Ge2SeTe, 2D sheet, in-plane uniaxial ε = +2%, ⊥ shortest lattice translation by r²SCAN+rVV10 -> calculated lowest direct band-gap energy E_dir 0.882 eV
anatase-type SnO2 (I41/amd) by PBE -> calculated lowest direct band-gap energy E_dir 1.685 eV; vs measured: SnO2 (P42/mnm): band gap = 3.7 eV (n-type)
LuGaYN3 (Imm2) by RPBE -> calculated lowest direct band-gap energy E_dir 1.290 eV
In2Sc2YN5 (Imm2), +2% biaxial (001) strain at constant perpendicular cell length by optB88-vdW -> calculated lowest direct band-gap energy E_dir 1.044 eV
LiCdPO4 (I-4), +1.6% biaxial strain in the (110) plane by GW (G0W0@PBE) -> calculated lowest direct band-gap energy E_dir 6.016 eV
HfGe2SiO8 (P3) by PBEsol -> calculated lowest direct band-gap energy E_dir 3.598 eV
TaK2SbO6 (Fm-3m) by r2SCAN -> calculated lowest direct band-gap energy E_dir 3.396 eV
MoTiS4 (P-6m2), uniaxially strained by +1.5% along [1-100] by GFN1-xTB (tight binding) (remark: doubtful: it relaxed to a cell whose proportions differ from the given one's by over 8%) -> calculated lowest direct band-gap energy E_dir 0.454 eV
delta-HAlO2 (Pmn21) by GW (G0W0@PBE) -> calculated lowest direct band-gap energy E_dir 8.845 eV
Cu2AlGaO4 (P-3m1), -2% biaxial strain in the (0001) plane by PW91 -> calculated lowest direct band-gap energy E_dir 2.038 eV
Ca2SnTeO6 (C2/m), +1.5% biaxial strain in the (001) plane by HSE06@PBE -> calculated lowest direct band-gap energy E_dir 2.845 eV
ZnTe (P63mc) by HSE06@PBE -> calculated lowest direct band-gap energy E_dir 2.260 eV; vs measured: ZnTe (F-43m): band gap = 2.26 eV
3C-SiC (F-43m), under biaxial strain of -1% in the (111) plane by GW (G0W0@PBE) -> calculated lowest direct band-gap energy E_dir 5.527 eV; vs measured: unstrained SiC (cubic, F-43m): smallest direct gap = 6.0 eV (300 K)
Sn2TiS3Se3, sheet by PBE (remark: doubtful: the gap is so narrow that the bands may be crossed or inverted) -> calculated lowest direct band-gap energy E_dir 0.579 eV
Zn6SeTe5 (P3m1), uniaxially strained by +2% along [1-100] by r2SCAN -> calculated lowest direct band-gap energy E_dir 1.139 eV
Ba2TiPbO6 (P4/mmm) by PBEsol (remark: doubtful: the gap is so narrow that the bands may be crossed or inverted) -> calculated lowest direct band-gap energy E_dir 0.358 eV
TaLaO4 (P2/c), uniaxially strained by -0.5% along [001] by r²SCAN+rVV10 -> calculated lowest direct band-gap energy E_dir 4.696 eV
TaGaCaSrO6 (I-4), +3.6% biaxial (001) strain at constant perpendicular cell length by r2SCAN -> calculated lowest direct band-gap energy E_dir 4.442 eV
WMoO6, sheet, +1.5% uniaxial strain along a shortest lattice vector, other dimensions held by PBE -> calculated lowest direct band-gap energy E_dir 2.182 eV
Si2CGe (I-42d), under biaxial strain of -1% in the (001) plane by GFN1-xTB (tight binding) -> calculated lowest direct band-gap energy E_dir 0.972 eV
Ti2AlCuO6 (R3) by PBEsol -> calculated lowest direct band-gap energy E_dir 1.060 eV
Ga4PAs3 (Amm2), on the lattice of In4PAs3 by B3PW91 (remark: doubtful: the run may have ended in a false, metastable or unconverged electronic or spin state) -> calculated lowest direct band-gap energy E_dir 0.554 eV; vs measured: Ga4PAs3 (alloy, F-43m): band gap = 1.72 eV (film, photoluminescence)
MoSSe (P-6m2) by PBE+D3(BJ) -> calculated lowest direct band-gap energy E_dir 0.862 eV
In2Ga2SiO8 (C2/m) by rSCAN -> calculated lowest direct band-gap energy E_dir 2.129 eV